Computed values

LDA run on GeTe, isolated sheet finished: work function φ = 4.7 eV
GGA-PBE run on ordered Mg0.5Zn0.5 [No. 51] finished: average DOS within approximately ±0.2 eV of the Fermi level = 0.305 states/eV per atom, average electron speed at the Fermi level = 9.814 10⁵ m/s
GGA-PBEsol run on ordered Hf0.5Zr0.5Mo2 [No. 216] finished: unit-cell edge length a = 7.514 angstrom, D_calc = 10.23 g cm⁻³, mean nearest-neighbour (NN) spacing = 2.809 angstrom, shortest Zr–neighbor distance in the first coordination shell = 3.115 angstrom, maximum first-shell Zr–neighbour separation r_max = 3.253 angstrom
MACE-MPA-0+D3(BJ) (machine-learned potential) run on Ga2AlP2N [No. 156], -1.5% biaxial strain in the (11-20) plane finished: strain energy = 4.406 meV atom⁻¹, mean biaxial stress (tension positive) = -2.806 GPa
LDA run on GeVCSn [No. 160] finished: average DOS within approximately ±0.2 eV of the Fermi level = 0.603 states/eV per atom, average electron speed at the Fermi level = 5.058 10⁵ m/s
r²SCAN run on TiNiSi [F-43m] finished: hole conductivity effective mass (directional harmonic mean) = 1.025 m_0
revTPSS run on V2Re3CoGa2 [No. 160] finished: average DOS within approximately ±0.2 eV of the Fermi level = 0.608 states/eV per atom
GGA-PBEsol run on Ga3AlP4 [Amm2], at 1.5 GPa finished: maximum first-shell P–neighbour separation r_max = 2.348 angstrom, ΔV/V_0 = -1.675 %
GGA-PBEsol run on Li5Cl4Br [Immm], +1.2% biaxial strain in the (010) plane finished: atomic volume = 17 Å^3/atom
PBE+D3(BJ) run on ordered WSe1.25Te0.75 [No. 6] finished: heat of formation = -0.4 eV per atom
r²SCAN run on Cd3S2Te [P3m1] finished: computed E_g (direct) = 0.326 eV
PET-OMAD-S+D3(BJ) (machine-learned potential) run on Sc2GaAl3N6 [No. 8] finished: incompressibility = 228 GPa
GGA-PBEsol run on SnSiCS, isolated sheet finished: average two-dimensional elastic modulus E_2D = 64.56 N/m
optB88-vdW run on LiH2N [No. 138] finished: atomic volume = 7 Å^3/atom [observed: LiH2N (I-4): volume = 8.13 Å³/atom (diffraction)]
r²SCAN run on CsKHCl [No. 99], +2.4% uniaxial strain along [001] (remark: doubtful) finished: hole conductivity effective mass (directional harmonic mean) = 1.202 m_0
r²SCAN run on CuCrSi2O6 [No. 21] finished: net magnetization = 0.3 μB per atom
GGA-PBEsol run on Mg4HfTiO8 [P2221] finished: atomic volume = 11 Å^3/atom
PBE+U run on Ni2ZrO4 [No. 15] finished: net magnetization = 0.0 μB per atom
RPBE run on Al2O3 [Pbcn] finished: computed E_g (direct) = 5.715 eV [observed: Al2O3 (α, R-3c): band gap = 8.7 eV (single crystal)]
PET-MAD-S 1.6 (machine-learned potential) run on NbN [No. 186] finished: heat of formation = -0.9 eV per atom [observed: NbN (ε, hexagonal, P63/mmc): formation enthalpy = -234 kJ/mol]
B3LYP run on LaNbO4 [No. 115], on the lattice of LuNbO4 finished: computed band gap = 2.9 eV [observed: unstrained LaNbO4 (monoclinic fergusonite, C2/c): band gap = 4.35 eV (powder, UV-vis diffuse reflectance)]
GGA-PBEsol run on elpasolite Rb2NaFeF6 finished: net magnetization = 0.5 μB per atom
HSE06@PBE run on Cs2SnPbCl3Br3 [Pm], at 1.5 GPa finished: computed band gap = 1.7 eV
GGA-PBEsol run on RbSnF3 [No. 221] finished: elastic stiffness c44 = 8.52 GPa, ν (Hill average) = 0.348, longitudinal wave speed c_L in a polycrystal = 3.929 km/s, v_t (polycrystal) = 1.898 km/s, Debye temperature (elastic) = 232.3 K
GGA-PBEsol run on hexagonal diamond Si, -2.25% biaxial strain in the (0001) plane, other dimensions held finished: softest optical mode frequency at q = 0 (negative if unstable) = 86.91 cm^-1
PET-OMAD-S (machine-learned potential) run on TaNb2WB4 [No. 160] finished: incompressibility = 239 GPa
GGA-PBEsol run on CsLaTe2 [No. 166] finished: incompressibility = 27 GPa
MACE-MPA-0+D3(BJ) (machine-learned potential) run on Ba2TiSnO6 [No. 123], +3% biaxial strain in the (001) plane, other dimensions held finished: strain energy = 24.78 meV atom⁻¹, mean biaxial stress (tension positive) = 8.933 GPa
PBE+D3(BJ) run on Zn2NCl [No. 160], +1% biaxial strain in the (0001) plane finished: atomic volume = 17 Å^3/atom
LDA run on Pb2Si3C3Sn2 [No. 156] (remark: doubtful: it includes the strain energy of another functional's geometry) finished: heat of formation = 0.4 eV per atom
GGA-PBE run on MgCuPCl [Pmm2], at 6 GPa finished: unit-cell edge length a = 3.245 angstrom, lattice parameter b = 4.077 angstrom, unit cell dimension c = 5.939 angstrom, D_calc = 3.261 g cm⁻³, mean nearest-neighbour (NN) spacing = 2.299 angstrom, shortest Mg–neighbor distance in the first coordination shell = 2.398 angstrom
GGA-PBEsol run on CoCu2Al2 [No. 44] finished: average DOS within approximately ±0.2 eV of the Fermi level = 0.441 states/eV per atom